Simulation summary

- double perovskite tricalcium tungstate: MS2 ΔE<sub>f</sub> -2.87 eV/atom [experiment: formation enthalpy = -2930 kJ/mol (298 K, thermochemical tables)]